Calculated properties

Formula & Space group & Case & observed & Theory & Remark & Highest zone-center phonon frequency [cm-1] \\
\hline
tetragonal TiTaGe₂ & P4/mmm & - & - & MACE-MPA-0 (machine-learned potential) & without LO-TO splitting & 254 \\
cubic MgNiAs & F4̄3m & - & - & PET-OMAD-S (machine-learned potential) & without LO-TO splitting & 286 \\
tetragonal TaRuCo₂ & P4/mmm & - & - & DFT (r2SCAN) & without LO-TO splitting & 241 \\
rhombohedral MoSiC₂ & R3m & - & - & DFT (PBEsol) & without LO-TO splitting & 779 \\
tetragonal CuRu₃ & P4/mmm & - & - & DFT (PBEsol) & without LO-TO splitting & 245 \\
cubic InP & F4̄3m & (111) plane strained biaxially by +2% & InP (F-43m): highest zone-centre phonon = 304 cm⁻¹ (at room temperature, by Raman scattering, on a single crystal) & DFT (PBEsol) & without LO-TO splitting & 289 \\
rock-salt ZrN & - & (001) plane strained biaxially by -0.75% & - & WC & without LO-TO splitting & 516 \\
TaWN & P3m1 & - & - & PET-MAD-S 1.6 (machine-learned potential) & without LO-TO splitting & 552 \\